Compound, Space group, Case, Functional, Remark, Result, experiment
PdNb2Se6, C2/m, "neutral Pd-on-Se antisite (site 1 of 3), 45-atom cell", r²SCAN+D3(BJ), -, "near-Fermi-level density of states (DOS, window half-width ≈ 0.4 eV) 0.212 states/eV per atom", -
Sc4Pt2Zn, R-3m, -, r2SCAN meta-GGA, -, "near-Fermi-level density of states (DOS, window half-width ≈ 0.4 eV) 0.639 states/eV per atom", -
Ga6Sr, No. 123, -, HSEsol, -, "near-Fermi-level density of states (DOS, window half-width ≈ 0.4 eV) 0.251 states/eV per atom", -
La3Pd2Ni7, C2/m, "Au substituting for Pd, 1 in 6", HSE12, -, "near-Fermi-level density of states (DOS, window half-width ≈ 0.4 eV) 0.333 states/eV per atom", -
NbPt2Ru, No. 123, "platinum-site copper, 25% Cu substitution", DFT-LDA, -, "near-Fermi-level density of states (DOS, window half-width ≈ 0.4 eV) 0.428 states/eV per atom", -
MoSi2V5, No. 115, "vanadium-site zirconium (site 1 of 2), 1 of 20 replaced", HLE17, -, "near-Fermi-level density of states (DOS, window half-width ≈ 0.4 eV) 1.183 states/eV per atom", -
Ta5Nb5W2, C2/m, "Zr substituting for Ta (next to 6 Nb, 6 Ta and 2 W), 1 in 15", HSE06 hybrid DFT, -, "near-Fermi-level density of states (DOS, window half-width ≈ 0.4 eV) 0.958 states/eV per atom", -
Ba2Ag3ZnAl4, P-4m2, "neutral Ba vacancy, 40-atom cell", optPBE-vdW, -, "near-Fermi-level density of states (DOS, window half-width ≈ 0.4 eV) 0.602 states/eV per atom", -
LaRhNiSnAs, P4/nmm, -, HSE06 hybrid DFT, -, "near-Fermi-level density of states (DOS, window half-width ≈ 0.4 eV) 0.436 states/eV per atom", -
Cu2Ge2Mg2Y, No. 166, -, optB88-vdW, -, "near-Fermi-level density of states (DOS, window half-width ≈ 0.4 eV) 0.232 states/eV per atom", -
SnGe, Cm, "neutral Li interstitial, 36-atom cell", GGA-PBEsol, -, "near-Fermi-level density of states (DOS, window half-width ≈ 0.4 eV) 0.160 states/eV per atom", -
Pt, Fm-3m, "Mo substituting for Pt, 1 in 27", TM, -, "near-Fermi-level density of states (DOS, window half-width ≈ 0.4 eV) 1.352 states/eV per atom", -
In2Pd9Sb, No. 123, "indium-site zinc, 1 of 8 replaced", r2SCAN meta-GGA, -, "near-Fermi-level density of states (DOS, window half-width ≈ 0.4 eV) 0.587 states/eV per atom", -
AlCoTi, No. 194, "aluminum-site zinc (site 1 of 2), 1 of 12 replaced", r2SCAN meta-GGA, "doubtful: the average over energy may be far from the value at the Fermi level itself, and can even change the other way", "near-Fermi-level density of states (DOS, window half-width ≈ 0.4 eV) 0.369 states/eV per atom", -
Cu2Sb-type AlGeMn, -, -, vdW-DF-cx, -, "near-Fermi-level density of states (DOS, window half-width ≈ 0.4 eV) 0.574 states/eV per atom; spin polarization ratio near the Fermi energy -41.39 %; largest local spin magnetic moment μ_spin 1.744 μB", "ordered moment = 1.4 μB (powder, for Mn, neutron diffraction)"
AgAuCu2In8, No. 139, -, r2SCAN meta-GGA, -, "near-Fermi-level density of states (DOS, window half-width ≈ 0.4 eV) 0.337 states/eV per atom; energy relative to the composition-weighted average of AuCuIn4 and AgCuIn4 in their P4/mmm forms 0.952 meV per atom", -
CMo8P3, No. 89, -, mBEEF, -, "near-Fermi-level density of states (DOS, window half-width ≈ 0.4 eV) 0.677 states/eV per atom", -
Ba2PdZn3Ga4, P-4m2, -, GGA-PBEsol, -, "near-Fermi-level density of states (DOS, window half-width ≈ 0.4 eV) 0.503 states/eV per atom", -
CN2Zr3, No. 187, "carbon-site oxygen, 1 of 6 replaced", GGA-PBEsol, -, "near-Fermi-level density of states (DOS, window half-width ≈ 0.4 eV) 0.272 states/eV per atom", -
C5Nb2WZr2, No. 8, -, r²SCAN+SOC, -, "near-Fermi-level density of states (DOS, window half-width ≈ 0.4 eV) 0.293 states/eV per atom", -
Ti5V7, No. 164, "titanium-site zirconium (next to 6 V), 1 of 15 replaced", r²SCAN+SOC, -, "near-Fermi-level density of states (DOS, window half-width ≈ 0.4 eV) 1.799 states/eV per atom", -
L12 Co3Ti, -, "titanium-site lead, 1 of 8 replaced", GGA-PBEsol, -, "near-Fermi-level density of states (DOS, window half-width ≈ 0.4 eV) 1.256 states/eV per atom; spin polarization ratio near the Fermi energy -49.50 %; largest local spin magnetic moment μ_spin 1.051 μB", -
CoSn2, No. 140, "tin-site niobium, 25% Nb substitution", r2SCAN meta-GGA, -, "near-Fermi-level density of states (DOS, window half-width ≈ 0.4 eV) 0.615 states/eV per atom", -
AgCa2Pd2, No. 12, "silver-site copper, 1 of 6 replaced", HSE06 hybrid DFT, -, "near-Fermi-level density of states (DOS, window half-width ≈ 0.4 eV) 0.278 states/eV per atom", -